DFT results

orthorhombic CoFe (Cmmm, #65); PBE; near-Fermi-level density of states (DOS, window half-width ≈ 0.2 eV): 0.754 states/eV per atom; Fermi velocity averaged over the Fermi surface: 4.106 10⁵ m/s; spin polarization around the Fermi energy: -59.90 %; maximum site-projected spin moment: 2.669 μB; vs measured: CoFe (Pm-3m): ordered moment = 2.8 μB (for Fe, ordered alloy, approximate, neutron diffraction and magnetization)
La5YO9 (P3m1); SevenNet-l3i5 (machine-learned potential); G_Hill: 27.99 GPa; Young's modulus E in the Hill approximation: 77.65 GPa; elastic constant C11: 189.6 GPa; elastic constant C12: 122.0 GPa; elastic constant C13: 78.34 GPa; elastic constant C33: 132.3 GPa
tetragonal CoGa3 (P42/mnm, #136); PET-OMat-S (machine-learned potential); formation energy: -0.3 eV atom⁻¹; vs measured: formation enthalpy = -117.6 kJ/mol (powder, 298 K, direct synthesis calorimetry)
tetragonal Cs6CoZnCl10 (I-42m, #121), -2.4% uniaxial strain along [110], other dimensions held; revPBE; maximum site-projected spin moment: 2.427 μB
cubic VPtSi (F-43m, #216), on the lattice of VCoSi; rSCAN; magnetic moment per atom: 0.3 μB/atom
tetragonal Nb4N3, +0.75% biaxial strain in the (110) plane; PET-OMat-S (machine-learned potential); volume: 12 Å^3/atom
hexagonal BaSnS3 (P63/mmc, #194); PBEsol; volume: 25 Å^3/atom
hexagonal TiTaC2 (P-6m2, #187); PBE (remark: doubtful: it includes the strain energy of another functional's geometry); formation energy: -0.6 eV atom⁻¹
tetragonal TiTaW2Mo4 (P4/mmm, #123), +2.25% biaxial strain in the (001) plane, other dimensions held; vdW-DF2; near-Fermi-level density of states (DOS, window half-width ≈ 0.2 eV): 0.677 states/eV per atom; E_strained − E_unstrained: 26.60 meV/atom; mean in-plane normal stress in the tension-positive convention: 10.24 GPa
hexagonal MoReS4 (P-6m2, #187), at 2 GPa; PBE+D3(BJ); near-Fermi-level density of states (DOS, window half-width ≈ 0.2 eV): 0.513 states/eV per atom
GdNi8P5 (Pmmn); PBE+U; volume: 13 Å^3/atom
β-TeO3, -4.5% biaxial strain in the (0001) plane, other dimensions held; GW (G0W0 from PBE); calculated lowest direct bandgap: 3.333 eV